Computed values

With r2SCAN meta-GGA, we obtain for Sr₃NiRhO₆ (space group No. 167) a ΔHf of -2.17 eV atom⁻¹. With r2SCAN meta-GGA, we obtain for Ag₂HgSe₂ (space group No. 14) a ΔHf of -0.18 eV atom⁻¹. With r²SCAN+rVV10, we obtain for monoclinic As2Se3 (space group P21/c) a ΔHf of -0.14 eV atom⁻¹. As measured, it has a formation enthalpy of -86.11 kJ/mol (powder, 298.15 K, fluorine combustion calorimetry). With r²SCAN+rVV10, we obtain for Fe₃(SO₄)₄·14H₂O (space group No. 2) a ΔHf of -1.25 eV atom⁻¹. Calculations on TlSbTe₂ (space group No. 166) with r2SCAN meta-GGA yield a ΔHf of -0.25 eV atom⁻¹. Calculations on Pd₅GeSb (space group No. 123) with r2SCAN meta-GGA yield a ΔHf of -0.45 eV atom⁻¹. With r2SCAN meta-GGA, we obtain for Er2PdAl3 (space group P63/mmc) a ΔHf of -0.75 eV atom⁻¹. Calculations on P2O5 (space group Fdd2) (no spin) with r2SCAN meta-GGA yield a ΔHf of -2.11 eV atom⁻¹. When P4O10 (orthorhombic, Fdd2) is measured, the formation enthalpy is -3096 kJ/mol (298 K). Calculations on Mg₈Ge₇CAs₁₂P₄ (space group No. 1) with r²SCANh yield a ΔHf of -0.28 eV atom⁻¹. Calculations on CuBe₂GaS₄ (space group No. 82) with r²SCAN+rVV10 yield a ΔHf of -0.96 eV atom⁻¹. With r²SCANh, we obtain for HoGa₃₁O₄₈ (space group No. 1) a ΔHf of -2.08 eV atom⁻¹. With r2SCAN meta-GGA, we obtain for YZr₅N₆ (space group No. 12) a ΔHf of -1.94 eV atom⁻¹. Calculations on hexagonal La₂O₂S with r2SCAN meta-GGA yield a ΔHf of -3.46 eV atom⁻¹. Experiment gives La2O2S (P-3m1) a formation enthalpy of -1724 kJ/mol (powder, average of compiled experimental values). With r2SCAN meta-GGA, we obtain for Fe₅Ir (space group No. 65) a ΔHf of -0.11 eV atom⁻¹. Calculations on Ti₃GeO₈ (space group No. 21) with r2SCAN meta-GGA yield a ΔHf of -2.92 eV atom⁻¹. With r2SCAN meta-GGA, we obtain for Cs₂GeTe₃O₁₂ (space group No. 166) a ΔHf of -1.43 eV atom⁻¹.